First-principles data

r2SCAN gives SrNi5P2 in Immm a crystallographic density Dx of 6.79 g/cm³, an energy relative to competing phases of 45 meV/atom, a cohesion energy of 4.54 eV per atom and a D(EF) of 0.65 per eV per atom.
the study of doping limits (r2SCAN+rVV10, against HSE06's band edges) gives ordered Mg0.25Zn0.75Se in I-42m, tetragonal an n-type Fermi-level pinning position below the conduction band edge of -0.01 eV and a p-type Fermi-level pinning energy above the valence-band maximum of -0.22 eV.
HSEsol gives Ga2Sr3O6 in R3, rhombohedral an atomic volume of 15.9 A^3/atom.
r2SCAN+rVV10 predicts that SrZrSe3 (strontium zirconium selenide) in Pnma, orthorhombic has a crystallographic density Dx of 5.35 g/cm³, an energy relative to competing phases of 0 meV/atom and a cohesion energy of 5.09 eV per atom.
r2SCAN predicts that InSbO4 (indium antimonate) in P2/c, monoclinic has a ΔEf of -1.71 eV per atom.
PET-MAD predicts that a (11-1) slab of AlIr2Ca2 in C2/c, monoclinic has an adsorption energy of intact H2 from a machine-learned potential, with geometries optimized by the same potential of -0.06 eV.
r2SCAN predicts that Cu2MgLa2 in P4/mbm, tetragonal has a calculated band gap Eg of 0.00 eV.
r2SCAN+rVV10 gives a (01-12) slab of Pd20Sb7 in R-3, rhombohedral a surface formation energy of 1.49 J/m².
r2SCAN predicts that CdNaGeAs2 in P-1, triclinic has an atomic volume of 24.6 A^3/atom.
r2SCAN predicts that BaZnBO3F in P-6, hexagonal has an atomic volume of 13.6 A^3/atom. Experiment gives it a volume of 13.59 Å³/atom (diffraction).
r2SCAN gives SnAg2Li in P6_3/mmc, hexagonal a ΔEf of -0.17 eV per atom.
r2SCAN predicts that a (11-1) slab of monoclinic hafnium dioxide has a VBM depth below vacuum of 6.83 eV.
diffusion Monte Carlo on cohesion (with LDA's fixed nodes) predicts that Bi2SrO4 in C2/m, monoclinic has a diffusion Monte Carlo cohesive energy of 4.33 eV per atom.
r2SCAN gives a (10-10) slab of InZr2N MAX phase a surface formation energy of 1.47 J/m².
r2SCAN+rVV10 gives Sn8CrCd7Cu16Te16S16 in Fmm2, orthorhombic a ΔEf of -0.33 eV per atom.
PBEsol gives a (20-1) slab of CoSc2Si2 in C2/m, monoclinic (treated as non-magnetic) a workfunction of 3.33 eV.
HSE06 gives Cr5Ba5O14 in P-3m1, trigonal an atomic volume of 14.1 A^3/atom.
r2SCAN predicts that a neutral Cu vacancy in sulvanite Cu3NbTe4 in P-43m (Cu-rich) has a formation energy of 1.00 eV.
HSE06 gives Ca4CoO6 in R-3c a calculated direct gap Eg^dir of 3.04 eV.
the study of a defect (r2SCAN+rVV10, against HSE06's band edges) predicts that interstitial O in ordered In0.875Al0.125Sb in F-43m, cubic has a mid-gap defect formation energy in the most favourable chemical-potential limit of 2.92 eV and a midgap interstitial formation energy E_form relative to the elemental phase of -2.37 eV.
band alignment in G0W0 (on r2SCAN's bands) predicts that a (0001) slab of 1T-zirconium(IV) selenide in P-3m1, trigonal has an IP (G0W0, most stable surface) of 6.64 eV and a depth of the G0W0 quasiparticle conduction band edge below the vacuum level of 5.33 eV. Experiment gives ZrSe2 (P-3m1) an ionisation energy of 6.12 eV (single crystal, (001) face, photoemission) and an electron affinity of 5.02 eV ((001) face, photoemission threshold minus known band gap).
HSE06 gives BeGa2SiN4 in I-4 a calculated direct gap Eg^dir of 4.70 eV and a calculated electronic band gap Eg with SOC included of 4.69 eV.
r2SCAN predicts that a (11-22) slab of CaCu5-type Ni5Th has a surface formation energy of 2.26 J/m².
r2SCAN gives UY5N6 in C2/m, monoclinic a crystallographic density Dx of 7.30 g/cm³, an energy relative to competing phases of -11 meV/atom, a cohesion energy of 6.48 eV per atom and a D(EF) of 0.33 per eV per atom.
r2SCAN+rVV10 gives La5Sr3Li4O12 in Pm, monoclinic a shear modulus μ of 61 GPa and a tensile modulus of 156 GPa.
r2SCAN gives PrTh in R-3m a crystallographic density Dx of 9.05 g/cm³, an energy relative to competing phases of 14 meV/atom and a D(EF) of 1.08 per eV per atom.
r2SCAN gives As as a dilute alloying solute in AlB2-type tantalum diboride a ΔH_sol(As on B site) of 6.27 eV, a ΔH_sol(As on B site) at saturation of 6.41 eV and a misfit volume of substitutional arsenic on the boron sublattice of 12.7 Å3.
PBE0 gives Zr7MoP16O56 in P-1, triclinic (remark: the magnetic order is undecided) a net magnetization of 0.03 Bohr magnetons per atom.
B3LYP predicts that ordered Mg0.5625Hg0.4375O in C2/m, monoclinic (treated as non-magnetic) has a calculated direct gap Eg^dir of 3.79 eV and a crystallographic density Dx of 7.11 g/cm³.
r2SCAN, against HSE06's band edges gives Sn substituting for Bi in orthorhombic SBT in Cmc2_1, orthorhombic a depth of the donor charge transition level from the CBM of 1.33 eV, an acceptor level above the VBM of 2.42 eV and an ionization energy of the deepest defect level, measured from the nearer band edge of 1.33 eV.
r2SCAN+rVV10 predicts that MgCd2Te3 in I-4m2 has a crystallographic density Dx of 5.11 g/cm³, an energy relative to competing phases of 1 meV/atom and a cohesion energy of 2.67 eV per atom.
r2SCAN gives GaCd2AgS4 in Pmn2_1, orthorhombic a ΔEf of -0.72 eV per atom.